r2SCAN+rVV10 predicts that La2CuGa3 (P6/mmm) has a theoretical bandgap of 0.0 eV.

r²SCAN predicts that europium(III) vanadate (I4$_{1}$/amd, no. 141) has a theoretical bandgap of 0.5 eV.

r2SCAN+U gives SFWO (P4cc, no. 103) a theoretical bandgap of 1.1 eV.

HSE06+D3 gives lithium tin fluoride (LiSnF$_{3}$) (R3m, no. 160) a theoretical bandgap of 4.8 eV.

r²SCAN gives barium zinc iron oxide (Ba$_{4}$Zn$_{2}$Fe$_{2}$O$_{9}$) (C2, no. 5) a theoretical bandgap of 1.9 eV.

HSE06 predicts that caesium bismuth bromide (P$\bar{3}$m1, no. 164) has a theoretical bandgap of 3.1 eV. When Cs3Bi2Br9 (P-3m1) is measured, the optical gap is 2.58 eV (layered vacancy-ordered triple perovskite, powder, 300 K, diffuse reflectance).

r²SCAN gives barium lanthanum oxide (Ba$_{3}$La$_{4}$O$_{9}$) (R3, no. 146) a theoretical bandgap of 3.3 eV.

r²SCAN gives RbCr(SeO$_{4}$)$_{2}$ (P$\bar{3}$, no. 147) a theoretical bandgap of 2.9 eV.